First-principles data

β-silicon nitride(0001) (P63/m) (7.3 Å thick film) was studied in HSE06@PBE, where its calculated E_g (direct) equals 3.272 eV. Experimentally, bulk Si3N4 (cubic spinel, Fd-3m) has a band gap of 4.8 eV (powder, soft X-ray absorption and emission spectroscopy).
Within GGA-PBE, Al2As3Ga(100) (I-4m2) (10.1 Å thick film) is found to have a calculated E_g (direct) of 1.254 eV.
Within rVV10, a 2D sheet of α-germanium selenide (Pnma) (2-layer stack) is found to have a calculated E_g (direct) of 1.078 eV. In experiments on GeSe (Pnma), the smallest direct gap is 1.52 eV (nanostructure, 4 layers, diffuse reflectance).
MgO2Zn(11-20) (P3m1) (8.2 Å thick film) was studied in HSE06, where its calculated E_g (direct) equals 3.788 eV. When MgO2Zn (alloy, P63mc) is measured, the band gap is 4.5 eV (film).
Within PBE+D3(BJ), AlGaNP(11-20) (R3m) (8.7 Å thick film) is found to have a calculated E_g (direct) of 0.409 eV.
Within GGA-PBEsol, CdO2Zn(11-20) (P3m1) (5.1 Å thick film) is found to have a calculated E_g (direct) of 1.124 eV.
Within HSE06, the (010) surface of GeSi5 (Imm2) (11.7 Å film, hydrogen-capped) is found to have a calculated E_g (direct) of 1.620 eV.
AsGa2N(11-20) (P3m1) (3.6 Å thick film) was studied in GGA-PBEsol, where its calculated E_g (direct) equals 2.140 eV.